DFT results

r²SCAN predicts that gamma-cuprous bromide has a shear modulus of a randomly oriented polycrystal of 11.4 GPa, an E_iso of 31.8 GPa, an orientation-averaged Poisson's ratio of 0.393, a stiffness matrix element C11 of 57.9 GPa, a stiffness matrix element C12 of 45.4 GPa and a stiffness matrix element C13 of 45.4 GPa. As measured, it has a C11 of 43.5 GPa and a C12 of 34.9 GPa.

HSE predicts that pyrochlore lanthanum hafnium oxide (remark: the highest of several) has a zone-center LO phonon frequency of 656 cm^-1.

r²SCAN+D4 predicts that tetragonal titanium dodecaberyllide has a unit-cell parameter a of 7.306 angstrom and a unit-cell parameter c of 4.142 angstrom. In the lab, it shows a = 7.35 Å (Mn12Th type).

PBE0 predicts that α-silver gallate (#166) has a bulk modulus B of 157 GPa. When AgGaO2 (R-3m) is measured, the bulk modulus is 169 GPa (3-layer polytype, powder, synchrotron XRD to 9.7 GPa).

revPBE predicts that GdCd4O(BO3)3 (Cm) has a unit-cell parameter a of 8.114 angstrom, a unit cell dimension b of 16.136 angstrom, a unit-cell parameter c of 3.587 angstrom and a beta of 100.74 °.

r²SCAN+D4 gives antifluorite dimagnesium silicide a unit-cell parameter a of 6.318 angstrom. As measured, it has a = 6.351 Å (CaF2 type, 300 K).

r²SCAN+rVV10 predicts that potassium metasilicate (K2SiO3) (#14) has a cohesive energy E_coh of 5.11 eV/atom.

vdW-DF-cx gives elemental sodium (Na) (#229) an average volume per atom of 38.6 Å³/atom. In experiments on it, the volume is 37.71 Å³/atom (5 K, diffraction).

r²SCAN+D4 gives Bi2Ga4O9 (Pbam) a stiffness matrix element C33 of 226 GPa, a stiffness matrix element C44 of 69.5 GPa and a stiffness matrix element C66 of 78.8 GPa.

HSE predicts that rock-salt rubidium iodide (#225) has an enthalpy of formation of -1.65 eV/atom. Experiment gives it a formation enthalpy of -330 kJ/mol (298 K, thermochemical table).

r²SCAN, corrected for spin-orbit coupling gives senarmontite (diantimony trioxide) a theoretical direct band gap of 3.80 eV. In experiments on Sb2O3 (Pccn), the optical gap is 3.32 eV (taking the transition as direct, at an unstated temperature, by diffuse reflectance, on a powder).

PBEsol, Reuss's bound at 300 K, on the crystal relaxed again in that gives γ-germanium(IV) nitride (#227) a bulk modulus B of 224 GPa. In experiments on it, the bulk modulus is 295 GPa (powder, high-pressure equation of state).

r²SCAN+D3 predicts that perovskite terbium manganite (remark: the highest polar mode's) has a zone-centre transverse optical phonon frequency of 593 cm^-1.

rev-vdW-DF2 gives cobalt(II) orthosilicate (Co2SiO4) (#62) (remark: in its own antiferromagnetic order) a net magnetization of 0.00 μ_B/atom.

B3LYP gives strontium dinitrate (Sr(NO3)2) (#205) a shear modulus of a randomly oriented polycrystal of 9.56 GPa, an E_iso of 25.8 GPa, an orientation-averaged Poisson's ratio of 0.349, a stiffness matrix element C11 of 37.2 GPa, a stiffness matrix element C12 of 24.3 GPa and a stiffness matrix element C13 of 24.3 GPa. In the lab, it shows a shear modulus of 13.8 GPa (298 K, Hill average of single-crystal elastic constants), a Young's modulus of 30.9 GPa (293 K, Hill average of single-crystal elastic constants), a Poisson's ratio of 0.302 (298 K, Hill average of single-crystal elastic constants), a C11 of 42.55 GPa (293 K, ultrasonic) and a C12 of 29.21 GPa (cubic, single crystal, 293 K).

MS2 predicts that K2CuNbS4 (Fddd) has an average volume per atom of 26.5 Å³/atom. Experiment gives it a volume of 26.50 Å³/atom (diffraction).

optB88-vdW gives cubic aluminium nitride (#216) an average volume per atom of 10.6 Å³/atom. In the lab, AlN (P63mc) shows a volume of 10.43 Å³/atom (diffraction).

optB86b-vdW predicts that cubic thallium manganese trichloride has an enthalpy of formation of -1.24 eV/atom.

BLYP predicts that euclase (BeAlSiO4(OH)) (remark: of the electrons alone, at long wavelengths) has a RI of 1.68 and an optical anisotropy Δn of 0.0190. In the lab, BeAlSiO4(OH) (P21/c) shows a refractive index of 1.655 (euclase, single crystal, at 589 nm, single value) and a size of the birefringence of 0.02 (euclase, at 589 nm).

HSEsol gives rock-salt europium(II) telluride (#225) (remark: of the electrons alone, at long wavelengths) a RI of 2.60 and an optical anisotropy Δn of 0.000. When it is measured, the refractive index is 2.71 (at 4f-5d absorption edge, 2.0 eV).

PET-OMat, Reuss's bound at 300 K, on a structure that the potential relaxed and DFT didn't gives layered LiCoO2 (R-3m) a bulk modulus B of 126 GPa. In the lab, LiCoO2 (R-3m) shows a bulk modulus of 149 GPa.

r²SCAN0 predicts that Ba2 Gd1 In1 Te5 (#36) has a theoretical direct band gap of 2.34 eV.

HSE06+D3 predicts that ferrous bromide (FeBr2) (#164) (remark: D3 may have made this false) has an average volume per atom of 24.5 Å³/atom. In the lab, FeBr2 (P-3m1) shows a volume of 25.63 Å³/atom (293 K, diffraction).

r²SCAN0 gives Cs4 Ge1 P4 Se12 (#29) an average volume per atom of 34.2 Å³/atom. When Cs4 Ge1 P4 Se12 (Pca21) is measured, the volume is 32.01 Å³/atom (293 K, diffraction).